Calculated properties

When molybdenum dinitride (P63/mmc) (at 20 GPa) is calculated with r²SCAN, the a is 2.852 Å, the lattice parameter c is 7.655 Å, the mass density is 7.635 g/cm^3, the mean NN distance is 1.593 Å, the shortest center-to-vertex distance in the N coordination polyhedron is 1.361 Å and the maximum distance from N to its first-shell neighbors is 1.361 Å.
When La2Ir2Ni (Immm) is calculated with HSE06, the E_form is -0.62 eV/atom.
When Al2GaPSb2 (P3m1) (+1.2% biaxial strain in the (0001) plane) is calculated with PBEsol (remark: without LO-TO splitting), the highest optical phonon frequency at Γ is 415 cm^-1.
We ran GFN1-xTB (tight binding) on 4H-carborundum (-0.5% biaxial strain in the (11-20) plane) and found that its volume is 11.2 Å³/atom. In experiments on unstrained SiC (R3m), the volume is 10.33 Å³/atom (diffraction).
When MgBaS2O8 (R-3) is calculated with r²SCAN, the a is 4.903 Å, the lattice parameter c is 21.96 Å, the mass density is 3.854 g/cm^3, the mean NN distance is 1.645 Å, the shortest center-to-vertex distance in the Ba coordination polyhedron is 2.873 Å and the maximum distance from Ba to its first-shell neighbors is 3.052 Å.
We ran optPBE-vdW on RuVW4 (P4/mmm) and found that its volume is 15.5 Å³/atom.
We ran PET-MAD-S 1.6 (machine-learned potential) on Ga4HgP4Te (R3m) and found that its minimum optical phonon frequency ω_min at the Γ point (imaginary modes negative) is 18.33 cm^-1.
When Ca4As2BrI (R-3m) is calculated with r²SCAN (remark: without LO-TO splitting), the highest optical phonon frequency at Γ is 238 cm^-1.